When Ir3Ti2Sr (P4/mmm) is calculated with HSE06 (remark: without LO-TO splitting), the ω_max(Γ) is 356 cm-1.

We ran PBEsol on GaBAs2 (P-4m2) (remark: without LO-TO splitting) and found that its ω_max(Γ) is 607 cm-1.

When InRu3Mg2 (Cmmm) is calculated with WC (remark: without LO-TO splitting), the ω_max(Γ) is 337 cm-1.

We ran r²SCAN+D3(BJ) on TiAg2BeO4 (I-42m) (remark: without LO-TO splitting) and found that its ω_max(Γ) is 740 cm-1.

When Ca4La4IrRu (I4/mmm) (+0.5% biaxial strain in the (001) plane) is calculated with r2SCAN (remark: without LO-TO splitting), the ω_max(Γ) is 210 cm-1.

When Cs2CaMgP2 (P-4m2) is calculated with PBEsol (remark: without LO-TO splitting), the ω_max(Γ) is 294 cm-1.

When SnZrO4 (Cmmm) is calculated with PBEsol (remark: without LO-TO splitting), the ω_max(Γ) is 745 cm-1.

We ran HISS on PbAg3Ba (I4mm) (remark: without LO-TO splitting) and found that its ω_max(Γ) is 140 cm-1.

When wurtzite gallium mononitride (P63mc) (+1% biaxial strain parallel to (10-10)) is calculated with PBEsol (remark: without LO-TO splitting), the ω_max(Γ) is 665 cm-1. Experiment gives unstrained GaN (P63mc) a highest zone-centre phonon of 692 cm⁻¹ (300 K, inelastic x-ray scattering).

We ran GAM on Sb3Se2 (R-3m) (remark: without LO-TO splitting) and found that its ω_max(Γ) is 182 cm-1.

We ran r2SCAN on AlIn2Sc2N5 (R-3m) (remark: without LO-TO splitting) and found that its ω_max(Γ) is 683 cm-1.

We ran rVV10 on PtPdS4 (P21/c) (remark: without LO-TO splitting) and found that its ω_max(Γ) is 424 cm-1.